Crystal; Space group; System; Theory; Remark; Result; measured
Hg3Au2S4; C222; -; r2SCAN+rVV10; -; volume 24.6 Å³/atom; -
Ho3Cu4Ge4; Immm; -; r²SCAN; -; energy of formation -0.70 eV/atom; -
cubic zirconium nitride; -; -; r²SCAN; -; "shear modulus 157 GPa; Young's modulus 392 GPa"; shear modulus 160 GPa, Young's modulus 500 GPa (cubic)
Cu5FeS4; P-42m; -; r²SCAN; -; energy of formation -0.30 eV/atom; Cu5FeS4 (bornite, Pbca): formation enthalpy -371.6 kJ/mol (298.15 K)
Tl3Bi2Mn2F13; P1; -; r²SCAN; -; "density 6.47 g/cm³; energy above competing phases 69 meV/atom; cohesive energy 3.88 eV/atom"; -
Na3GdO3; Pm-3m; -; r²SCAN; the magnetic order is undecided; net moment 1.00 μB/atom; -
NaLaRuH6; F-43m; -; GGA-PBE; -; net moment 0.00 μB/atom; -
Cs2TlAsBr6; Fm-3m; -; r2SCAN+rVV10; -; net moment 0.00 μB/atom; -
PbHg3Te4; I-42m; -; r2SCAN+rVV10; -; volume 37.7 Å³/atom; -
RbMo3As3; P63/m; -; r²SCAN; -; "density 5.66 g/cm³; energy above competing phases 126 meV/atom; cohesive energy 4.01 eV/atom; states at Fermi level 0.74 per eV per atom"; -
LiInP2Se6; P-31c; gap: G0W0, wavelength: 475, thickness: 500; r2SCAN+rVV10 with independent particles and G0W0's gap, at long wavelengths; -; "long-wave refractive index by independent particles 2.64; long-wave birefringence by independent particles 0.324"; -
tetragonal yttrium oxyfluoride; -; -; HSE06; -; volume 13.3 Å³/atom; YOF (R-3m): volume 13.10 Å³/atom (diffraction)
Li2CaSiS4; I-42m; -; r2SCANh; -; "calculated least direct gap 3.73 eV; density 2.26 g/cm³; energy above competing phases 9 meV/atom"; -
RaCu2ThSe4; C2/m; -; r2SCAN+rVV10; -; volume 26.7 Å³/atom; -
ReOsIr2; Cmcm; no spin; GGA-PBE; -; volume 14.4 Å³/atom; -
α-manganese telluride; P63/mmc; -; a study of an altermagnet's splitting in HSE06 (with r2SCAN's k-mesh correction); from a coarse k-mesh; mean altermagnetic splitting in HSE06 0.220 eV; -
NaIrB; P63/mmc; -; r²SCAN; -; "density 7.68 g/cm³; cohesive energy 4.98 eV/atom; states at Fermi level 0.19 per eV per atom"; -
Ir3CuSn4; I-42m; -; r²SCAN; -; "density 9.09 g/cm³; energy above competing phases 691 meV/atom; cohesive energy 4.34 eV/atom; states at Fermi level 0.45 per eV per atom"; -
K3LiAg2As2; C2/m; -; HSE06; -; net moment 0.00 μB/atom; -
MnRh2; Pnma; -; r²SCAN; -; volume 13.7 Å³/atom; -
CuCr2Te3I; Ima2; -; r²SCAN; -; energy of formation -0.41 eV/atom; -
Ni9O10; P4/m; -; r2SCAN+U; -; "largest atomic moment 1.71 μB; magnetisation 0.00 T; size of the spin polarisation at Fermi level 0.0 %; lead of parallel spins over the best other order -28 meV per magnetic atom"; -
NiZr(BO3)2; R-3; -; GGA-PBE; -; "largest atomic moment 1.60 μB; magnetisation 0.00 T; lead of parallel spins over the best other order -4 meV per magnetic atom"; -
TlSbO3; Fd-3m; -; r²SCAN; -; "density 8.32 g/cm³; energy above competing phases 74 meV/atom; cohesive energy 3.95 eV/atom"; -